Task: estimate the SevenNet-0 (machine-learned potential) result for trigonal sodium rhodium sulfide NaRhS<sub>2</sub> [P-3m1, #164] (+2% uniaxial strain along [11-20]).
Answer: average volume per atom 18.5 Å³ per atom

Task: estimate the LDA result for monoclinic indium gallium bismuth sulfide InGaBi<sub>2</sub>S<sub>2</sub> [Cm, #8] (+3.38% shear strain between [001] and [010]).
Answer: strain energy E<sub>s</sub> 1.739 meV/atom and τ<sub>shear</sub> 0.616 GPa

Q: What does optB86b-vdW give for tetragonal Pt<sub>2</sub>Co<sub>4</sub>AlGa<sub>5</sub> intermetallic [I4/mmm, #139] (remark: doubtful: it includes the strain energy of another functional's geometry)?
A: The E<sub>f</sub> is -0.41 eV/atom.

Q: What does r²SCAN give for cubic magnesium zirconium nitride MgZr<sub>3</sub>N [Pm-3m, #221]?
A: The electron-phonon coupling strength λ is 0.381 and the electron mean free path at room temperature is 5.116 nm.

Task: estimate the PET-OMat-S (machine-learned potential) result for tetragonal strontium aluminum sulfide SrAl<sub>2</sub>S<sub>4</sub> [I422, #97] (-0.8% biaxial strain in the (110) plane) (remark: without LO-TO splitting).
Answer: maximum zone-center phonon frequency (no LO-TO splitting) 504 1/cm

Task: estimate the PET-OMAD-S (machine-learned potential) result for cubic Ta<sub>2</sub>WMo intermetallic [F-43m, #216].
Answer: bulk modulus B<sub>0</sub> 228 GPa

Task: estimate the TM result for hcp Au [P6<sub>3</sub>/mmc, #194].
Answer: average volume per atom 17.1 Å³ per atom
Experimentally, Au (P63/mmc) has a volume of 17.77 Å³/atom (diffraction).

Q: What does HSE06 give for orthorhombic Nb<sub>3</sub>MoCo<sub>2</sub> intermetallic [Fmm2, #42] (remark: doubtful: it includes the strain energy of another functional's geometry)?
A: The E<sub>f</sub> is 0.11 eV/atom.